Simulation summary

compound & space group & system & method & remark & result & measured \\
\hline
Br1 Cl3 Na4 & I4/mmm & - & MACE-MPA-0+D3(BJ) (machine-learned potential) & without LO-TO splitting & highest-frequency Γ mode without LO–TO splitting 197 cm⁻¹ & - \\
Co2 Fe1 & I4/mmm & - & DFT (PBE) & - & softest optical mode frequency at q = 0 (negative if unstable) 151.3 cm⁻¹ & - \\
CdF2 & - & sheet & PBE+D3 & - & E$_{vac}$ − E$_{CBM}$ 5.0 eV & - \\
Al2 Th3 & P4/mbm & - & DFT (r2SCAN) & - & atomic volume 28 Å3/atom & - \\
ZnMn2Se4 & Fd-3m & -1.5% biaxial strain in the (001) plane & DFT (PBEsol) & - & N(E) within ~0.4 eV of E$_{F}$ 0.567 states/eV per atom; spin polarization around the Fermi energy 13.69 %; largest on-site spin moment 3.493 μB; elastic strain energy 1.350 meV atom⁻¹; ⟨σ$_{∥}$⟩ (tension positive) -0.821 GPa & - \\
HfSiCSn & P3m1 & - & DFT (PBE) & - & N(E) within ~0.2 eV of E$_{F}$ 0.569 states/eV per atom; ⟨v$_{F}$⟩ 2.841 10⁵ m/s & - \\
scandium aluminate (ScAlO$_{3}$) & R32 & lattice fixed to that of GaAlO$_{3}$ & DFT (PBEsol) & doubtful & electron effective mass 5.14 m₀ & - \\
C1 N1 Nb2 & P4/mmm & - & DFT (PBEsol) & - & N(E) within ~0.2 eV of E$_{F}$ 0.430 states/eV per atom; ⟨v$_{F}$⟩ 7.971 10⁵ m/s & - \\
Fe8 Hf2 Mo1 W1 & P3m1 & - & DFT (PBEsol) & doubtful & formation enthalpy -0.2 eV atom⁻¹ & - \\
zirconium dodecaboride (ZrB$_{12}$) & Fm-3m & - & DFT (PBEsol) & - & lattice parameter along the a axis 7.364 Å; mass per unit volume 3.675 g/cm^3; mean nearest-neighbour (NN) spacing 1.758 Å & a = 7.402 Å (cubic UB12-type, single crystal, 293 K, single-crystal XRD), density = 3.63 g/cm³ (cubic) \\
C1 Ge1 Si2 & Pm & (001) in-plane biaxial strain of -0.75% & DFT (PBEsol) & - & longest C–neighbour distance in the first coordination sphere 1.989 Å; strain along the (001) plane normal 0.401 % & - \\
Ag1 Br2 H1 Mg1 & Pmmm & - & DFT (LDA) & - & formation enthalpy -0.8 eV atom⁻¹ & - \\
wurtzite cadmium(II) sulfide & P6$_{3}$mc & shear strain of +6.75% between the [0001] and [1-100] directions & DFT (PBE) & - & electron effective mass 0.12 m₀ & unstrained CdS (wurtzite, P63mc): electron mass = 0.21 m_e (300 K) \\
TiWAs2 & Imm2 & - & DFT (PBEsol) & - & lattice parameter along the a axis 3.329 Å; unit-cell edge length b 3.390 Å; c-axis lattice parameter 11.39 Å; mass per unit volume 9.853 g/cm^3; mean nearest-neighbour (NN) spacing 2.537 Å; minimum first-shell distance around As 2.529 Å & - \\
Bi2 S1 Te2 & - & freestanding sheet & DFT (r2SCAN) & - & ionization potential (IP) 5.7 eV & - \\
Heusler TiFe$_{2}$Sn & Fm-3m & (001) in-plane biaxial strain of -0.5% & DFT (PBEsol) & doubtful & N(E) within ~0.2 eV of E$_{F}$ 0.135 states/eV per atom & - \\